Computed values

| crystal | symmetry | system | theory | remark | result | experiment |
|---|---|---|---|---|---|---|
| Al<sub>4</sub>NP<sub>2</sub>As | No. 6 | - | DFT (PBEsol) | - | E<sub>form</sub> -0.59 eV/atom | - |
| TiMn<sub>2</sub>Ga | No. 225 | keeping the TiRu<sub>2</sub>Ga lattice | r2SCAN+SOC | doubtful | density of states within about 0.2 eV of the Fermi energy 0.718 states/eV per atom; largest on-site spin moment 3.156 μB; maximum on-site orbital magnetic moment (absolute value) 0.013 μB | - |
| Cu5Co7 | P3m1 | on the lattice of Rh5Co7 | TM | - | density of states within about 0.4 eV of the Fermi energy 0.784 states/eV per atom; DOS spin polarization near E<sub>F</sub> -56.61 %; largest on-site spin moment 1.728 μB | - |
| GeBiSbTe4 | - | 2D sheet | DFT (PBEsol) | - | electron effective mass m* 0.09 m₀ | - |
| CrPd<sub>2</sub>Rh | No. 123 | - | r2SCAN meta-GGA | doubtful | magnetic moment 0.58 μB/atom | - |
| Pt5GeP | P4/mmm | - | HSE06 hybrid DFT | doubtful: it includes the strain energy of another functional's geometry | E<sub>form</sub> -0.45 eV/atom | - |
| BeAs2 | C2/c | at 16 GPa | revTPSS | - | mean atomic volume 16.2 Å^3/atom | - |
| Fe<sub>5</sub>Pt<sub>4</sub>Ni | No. 123 | - | PET-OMat-S (machine-learned potential) | - | mean atomic volume 13.5 Å^3/atom | - |
| Sr<sub>4</sub>In<sub>2</sub>Ge<sub>2</sub>BiAs | No. 6 | - | mBEEF | - | density of states within about 0.2 eV of the Fermi energy 0.101 states/eV per atom | - |
| BaMgIn<sub>3</sub> | No. 119 | under 1 GPa pressure | PET-OMAD-S (machine-learned potential) | - | mean atomic volume 27.8 Å^3/atom | - |
| CoPt4Ni2Cu | P4mm | - | EAM (force field) | - | Hill shear modulus 58.37 GPa; VRH Young's modulus 160.5 GPa; C<sub>11</sub> 306.6 GPa; C<sub>12</sub> 151.8 GPa; C<sub>13</sub> 194.2 GPa; C<sub>33</sub> 238.7 GPa | - |
| NaTaF<sub>6</sub> | No. 132 | [001], [110] shear strain component = +4.5% | GLLB-SC | - | hole eff. mass (directional harmonic avg.) 6.810 m₀ | - |
| Ti<sub>4</sub>O<sub>5</sub> | No. 87 | (100) plane strained biaxially by +1% | DFT (PBEsol) | - | calculated E<sub>gap</sub> 0.00 eV | - |
| ThSi2-type YSi2 | I41/amd | - | WC | - | mean atomic volume 18.8 Å^3/atom | YSi2 (P6/mmm): volume 17.53 Å³/atom (diffraction) |
| TiNb<sub>3</sub>CrN<sub>5</sub> | No. 44 | - | SevenNet-l3i5 (machine-learned potential) | - | E<sub>form</sub> -0.95 eV/atom | - |
| Al<sub>5</sub>N<sub>2</sub>PAs<sub>2</sub> | No. 160 | - | DFT (PBEsol) | - | E<sub>form</sub> -0.51 eV/atom | - |
| AgCuIn<sub>2</sub>S<sub>4</sub> | No. 1 | - | r2SCAN meta-GGA | - | density 4.812 g/cm³; avg. NN distance r<sub>NN</sub> 2.388 Å; length of lattice vector a 6.928 Å; unit-cell edge length b 6.934 Å; unit-cell parameter c 8.043 Å | - |
| PtIrNiSi3 | Pm | - | HISS | - | density of states within about 0.4 eV of the Fermi energy 0.130 states/eV per atom | - |
| C4H2N4S4 | C2/c | at 6 GPa | DD-RSH-CAM | - | calculated E<sub>gap</sub> 5.06 eV | - |
| Ir<sub>2</sub>PtCu | No. 123 | - | DFT (PBEsol) | - | mean atomic volume 13.7 Å^3/atom | - |
| 1T''-VTe2 | C2/m | +2% biaxial strain in the (010) plane | r2SCAN+D3(BJ) | - | length of lattice vector a 14.59 Å; unit-cell edge length b 3.548 Å; unit-cell parameter c 9.309 Å; density 6.771 g/cm³; avg. NN distance r<sub>NN</sub> 2.626 Å; smallest first-neighbour distance of vanadium 2.556 Å | - |
| VRu2MoN4 | P3m1 | - | DFT (PBEsol) | - | mean atomic volume 9.4 Å^3/atom | - |
| Ti<sub>5</sub>C<sub>3</sub>P<sub>2</sub> | No. 166 | - | SOGGA | - | density of states within about 0.2 eV of the Fermi energy 0.526 states/eV per atom | - |
| CsAgC<sub>2</sub> | No. 131 | - | PET-OMAD-S (machine-learned potential) | - | mean atomic volume 29.4 Å^3/atom | - |